Relaxed structures from a DFT study of interstitial Cu in As2Se3 (C2/m)

They can include metastable forms and reference structures, such as a clean host or a free molecule. Learned potentials proposed many of the starting structures, and made any amorphous part.

A periodic cell (As20CuSe30, charge +1), relaxed in r2SCAN+rVV10:
51
Lattice="-0.8078 0 9.4708 6.8407 -9.333 0.0162 6.8407 9.333 0.0162" pbc="T T T"
Cu 6.836 -3.734 0.026
Se 5.029 -5.581 0.33
Se 5.032 -1.884 0.333
Se 5.004 1.859 0.343
Se 5.06 5.6 0.335
Se 11.847 0.009 0.358
As 2.681 1.818 1.346
As 9.629 -3.733 1.376
As 2.671 -1.884 1.354
As 9.524 0.047 1.364
As 9.508 3.751 1.37
Se 7.037 -7.489 2.706
Se 7.039 -3.733 2.664
Se 7.039 0.023 2.708
Se 7.069 3.743 2.75
Se 7.071 7.456 2.749
Se 3.426 -3.733 3.216
Se 3.414 -0.001 3.206
Se 10.257 1.867 3.226
Se 3.42 3.717 3.238
Se 10.264 -1.853 3.253
As 8.007 -5.614 4.042
As 8.01 -1.853 4.041
As 1.169 0.003 4.077
As 8.011 1.863 4.095
As 8.049 5.6 4.134
As 4.829 5.599 5.42
As 4.853 -5.615 5.5
As 4.856 -1.851 5.501
As 11.699 0.001 5.47
As 4.86 1.866 5.455
Se 9.447 -3.732 6.329
Se 2.603 -1.849 6.287
Se 9.453 -0.004 6.335
Se 2.612 1.87 6.321
Se 9.442 3.718 6.305
Se 5.828 -7.49 6.836
Se 5.829 0.023 6.839
Se 5.806 3.743 6.803
Se 5.805 7.456 6.801
Se 5.827 -3.733 6.873
As 3.235 -3.734 8.172
As 10.197 -1.886 8.193
As 3.343 0.049 8.185
As 10.182 1.817 8.2
As 3.354 3.751 8.176
Se 7.834 -5.583 9.208
Se 7.837 -1.886 9.212
Se 1.02 0.006 9.187
Se 7.86 1.858 9.206
Se 7.804 5.598 9.214
